Simulation summary

crystal & space group & case & method & result & expt. \\
\hline
(11-20) AgCoY2Sb2 surface & R3m & 9.1 Å thick film & PET-MAD-S 1.6 (machine-learned potential) & γ_surf 1.1 J/m2 & - \\
ordered Si0.875Ge0.125 & Cm & - & GGA-PBEsol & computed largest gap near EF 0.317 eV; computed occupied-unoccupied gap 0.317 eV & - \\
AuPd & - & (11-20)-oriented slab, ~8 Å thick & GGA-PBEsol & work function φ 5.2 eV & - \\
Pb & Fm-3m & - & MACE-MPA-0 (machine-learned potential) & volume per atom 31 Å3/atom & volume = 30.32 Å³/atom (diffraction) \\
(0 0 1) MgC2 surface & I4/mmm & 11.2 Å thick film & GGA-PBE & ionisation energy 6.9 eV & - \\
alpha-GeSe & Pnma & - & rVV10 & unit cell dimension a 11.26 Å; b 3.947 Å; unit-cell edge length c 4.492 Å & a = 10.79, b = 3.82, c = 4.38 Å (diffraction, on the paper's own axes) \\
(0 1 0) SnSi5 surface & Imm2 & hydrogen-terminated film, 11.9 Å thick & PET-OMat-S (machine-learned potential) & surface energy γ relative to the bulk crystal and gas-phase H2 0.090 J/m2 & - \\
AuAgF4 & I4/mcm & - & HSE06 hybrid DFT & computed bandgap energy 2.5 eV & - \\
ordered Mg0.2Hg0.2Zn0.6S & R3m & - & PBE+D3 & harmonic average of the effective mass of holes over crystal directions 0.502 m_e & - \\
SnTa2Se6 & C2/m & 2D slab, 2-layer & PBE+D3(BJ) & work function φ 5.2 eV & - \\
FeCo3 & Pm-3m & neutral Fe_Co defect, 32-atom cell, Fe-rich growth conditions & GGA-PBEsol & formation energy E_f 0.2 eV & - \\
Sn2GeC3Si4 & Cm & - & r2SCAN meta-GGA & average distance between Ge and its 4 nearest neighbours 2.189 Å; average distance between C and its 4 nearest neighbours 2.054 Å & - \\